First-principles data

Experiment gives GaAlO3 (alloy, R-3c) a band gap of 6.45 eV (film, XPS energy-loss onset). When GaAlO3 (space group R3m) ((0001) plane strained biaxially by +1%) is calculated with HSE06@PBE, the calculated band gap Eg is 3.62 eV.
When GaAl3N4 (alloy, P63mc) is measured, the band gap is 5.2 eV (film, doped, 295 K, photoluminescence). We ran DFT-PBEsol on GaAl3N4 (space group I-42m) (-4.5% biaxial strain in the (100) plane) and found that its calculated band gap Eg is 3.02 eV.
When GaAl2Sb2As (space group I-4m2) is calculated with DFT-r2SCAN, the calculated band gap Eg is 0.81 eV.
Experiment gives SnSSe (alloy, P-3m1) a band gap of 1.59 eV (nanostructure, diffuse reflectance). We ran GW (G₀W₀@PBE) on Janus SnSSe (space group P3m1) (+1% biaxial strain in the (0001) plane) and found that its calculated band gap Eg is 1.18 eV.
When Mg0.5Zn0.5O (alloy) is measured, the band gap is 4.5 eV (film). We ran HSE06@PBE on ordered Mg0.5Zn0.5O (space group R-3m) ((0001) plane strained biaxially by +3%) and found that its calculated band gap Eg is 4.15 eV.
When gamma-TiCu ((110) plane strained biaxially by -2.4%) is calculated with DFT-r2SCAN, the calculated band gap Eg is 0.00 eV.
When GaAlN2 (space group P4/mmm) (at 10 GPa) is calculated with HSE06@PBE, the calculated band gap Eg is 2.66 eV.
We ran HSE06@PBE on ordered In0.25Al0.75As (space group P-43m) and found that its calculated band gap Eg is 2.08 eV.
When TiGeSi (space group Fdd2) is calculated with DFT-PBEsol, the calculated band gap Eg is 0.00 eV.
We ran HSE03 on L12 Pd3Sn and found that its calculated band gap Eg is 0.00 eV.
When In0.5Ga0.5P (phase not stated) is measured, the band gap is 1.86 eV (lattice-matched to GaAs; varies with ordering). We ran DFT-PBEsol on CuAu-type In0.5Ga0.5P and found that its calculated band gap Eg is 0.91 eV.
When HfTaCu2 (space group P-6m2) (on the lattice of TiTaCu2) is calculated with DFT-r2SCAN, the calculated band gap Eg is 0.00 eV.
Experiment gives CaS (Fm-3m) at ambient pressure a band gap of 4.4 eV. We ran DFT-PBEsol on rocksalt CaS (at 2 GPa) and found that its calculated band gap Eg is 2.08 eV.
Experiment gives TaP (I41md) at ambient pressure a band gap of 0 eV (metallic, no gap). We ran DFT-r2SCAN on TaP (space group I41md) (at 4 GPa) and found that its calculated band gap Eg is 0.00 eV.
When Cr3Sn (space group Pm-3n) is calculated with DFT (LDA), the calculated band gap Eg is 0.00 eV.
When AlBN2 (space group P3m1) (biaxially strained by +2.4% in the (10-10) plane, cell otherwise fixed) is calculated with DFT-PBEsol, the calculated band gap Eg is 3.81 eV.